Simulation summary

Q: What does DFT-HSE06 give for HfV$_{3}$O$_{9}$ (Cc)?
A: The high-frequency dielectric constant ε$_{∞}$ is 3.86, the refraction index is 1.97, the n$_{max}$ − n$_{min}$ is 0.059, the normal-incidence reflectance below the band gap is 0.106 and the electronic polarizability is 25.5 Å³ per formula unit.

Q: What does r2SCAN and HSE06 give for BaAgF$_{4}$ (I4/mcm)?
A: The high-frequency dielectric constant ε$_{∞}$ is 2.51, the ε$_{ionic}$ is 4.82, the refraction index is 1.58, the n$_{max}$ − n$_{min}$ is 0.066, the normal-incidence reflectance below the band gap is 0.051 and the electronic polarizability is 8.47 Å³ per formula unit.

Task: estimate the DFT-HSE06 result for C$_{3}$H$_{3}$MnNaO$_{6}$ (P2$_{1}$3).
Answer: high-frequency dielectric constant ε$_{∞}$ 2.11, refraction index 1.45, n$_{max}$ − n$_{min}$ 0.000, normal-incidence reflectance below the band gap 0.034 and electronic polarizability 12.0 Å³ per formula unit

Task: estimate the r2SCAN and r2SCAN+rVV10 result for Pd$_{3}$V$_{2}$S$_{8}$ (P-3m1).
Answer: high-frequency dielectric constant ε$_{∞}$ 8.85, ε$_{ionic}$ 0.45, refraction index 2.97, n$_{max}$ − n$_{min}$ 0.464, normal-incidence reflectance below the band gap 0.247 and electronic polarizability 49.7 Å³ per formula unit

Q: What does DFT-HSE06 give for KZrSnF$_{7}$ (Pmna)?
A: The high-frequency dielectric constant ε$_{∞}$ is 2.53, the refraction index is 1.59, the n$_{max}$ − n$_{min}$ is 0.016, the normal-incidence reflectance below the band gap is 0.052 and the electronic polarizability is 12.5 Å³ per formula unit.

Q: What does DFT-r2SCAN give for CuSc5Se8 (F-43m)?
A: The high-frequency dielectric constant ε$_{∞}$ is 8.12, the ε$_{ionic}$ is 7.10, the refraction index is 2.85, the n$_{max}$ − n$_{min}$ is 0.000, the normal-incidence reflectance below the band gap is 0.231 and the electronic polarizability is 57.2 Å³ per formula unit.

Q: What does DFT-r2SCAN give for orthorhombic-I HfO$_{2}$?
A: The high-frequency dielectric constant ε$_{∞}$ is 4.73, the ε$_{ionic}$ is 15.9, the refraction index is 2.18, the n$_{max}$ − n$_{min}$ is 0.053, the normal-incidence reflectance below the band gap is 0.137 and the electronic polarizability is 4.39 Å³ per formula unit.
Experimentally, HfO2 (phase not stated) has an electronic permittivity of 4 (from refractive index squared) and a refractive index of 2.08 (at 600 nm, 298 K).

Task: estimate the DFT-r2SCAN result for CdP$_{2}$O$_{6}$ (C2/c).
Answer: high-frequency dielectric constant ε$_{∞}$ 2.59, ε$_{ionic}$ 3.49, refraction index 1.61, n$_{max}$ − n$_{min}$ 0.020, normal-incidence reflectance below the band gap 0.054 and electronic polarizability 10.1 Å³ per formula unit

Q: What does DFT-HSE06 give for Ba$_{3}$Zr$_{2}$O$_{7}$ (I4/mmm)?
A: The high-frequency dielectric constant ε$_{∞}$ is 4.02, the refraction index is 2.01, the n$_{max}$ − n$_{min}$ is 0.014, the normal-incidence reflectance below the band gap is 0.112 and the electronic polarizability is 23.1 Å³ per formula unit.

Task: estimate the DFT-HSE06 result for V$_{2}$P$_{4}$S$_{13}$ (P-1).
Answer: high-frequency dielectric constant ε$_{∞}$ 4.94, refraction index 2.22, n$_{max}$ − n$_{min}$ 0.457, normal-incidence reflectance below the band gap 0.144 and electronic polarizability 60.0 Å³ per formula unit

Q: What does DFT-r2SCAN give for beta-B$_{6}$O?
A: The high-frequency dielectric constant ε$_{∞}$ is 5.60, the ε$_{ionic}$ is 0.69, the refraction index is 2.37, the n$_{max}$ − n$_{min}$ is 0.124, the normal-incidence reflectance below the band gap is 0.165 and the electronic polarizability is 7.39 Å³ per formula unit.

Task: estimate the DFT-r2SCAN result for polar Dion–Jacobson phase CsNdNb$_{2}$O$_{7}$.
Answer: high-frequency dielectric constant ε$_{∞}$ 4.19, ε$_{ionic}$ 18.9, refraction index 2.05, n$_{max}$ − n$_{min}$ 0.145, normal-incidence reflectance below the band gap 0.118 and electronic polarizability 20.8 Å³ per formula unit

Q: What does DFT-r2SCAN give for cubic perovskite KZnF$_{3}$?
A: The high-frequency dielectric constant ε$_{∞}$ is 2.27, the ε$_{ionic}$ is 6.07, the refraction index is 1.51, the n$_{max}$ − n$_{min}$ is 0.000, the normal-incidence reflectance below the band gap is 0.041 and the electronic polarizability is 4.71 Å³ per formula unit.
As measured, KZnF3 (Pm-3m) has an electronic permittivity of 2.17 (single crystal, infrared reflectivity at room temperature) and a refractive index of 1.53 (at 589 nm).

Q: What does DFT-HSE06 give for orthopyroxene MgGeO$_{3}$?
A: The high-frequency dielectric constant ε$_{∞}$ is 2.99, the refraction index is 1.73, the n$_{max}$ − n$_{min}$ is 0.016, the normal-incidence reflectance below the band gap is 0.071 and the electronic polarizability is 5.37 Å³ per formula unit.
Experiment gives MgGeO3 (phase not stated) a refractive index of 1.741 (at 589 nm, least principal value).

Task: estimate the DFT-HSE06 result for Y$_{2}$Si(PO$_{4}$)$_{2}$(P$_{2}$O$_{7}$) (P2$_{1}$2$_{1}$2).
Answer: high-frequency dielectric constant ε$_{∞}$ 2.45, refraction index 1.56, n$_{max}$ − n$_{min}$ 0.023, normal-incidence reflectance below the band gap 0.048 and electronic polarizability 24.3 Å³ per formula unit

Q: What does DFT-HSE06 give for YInO$_{3}$ (P6$_{3}$/mmc)?
A: The high-frequency dielectric constant ε$_{∞}$ is 3.76, the refraction index is 1.94, the n$_{max}$ − n$_{min}$ is 0.012, the normal-incidence reflectance below the band gap is 0.102 and the electronic polarizability is 8.08 Å³ per formula unit.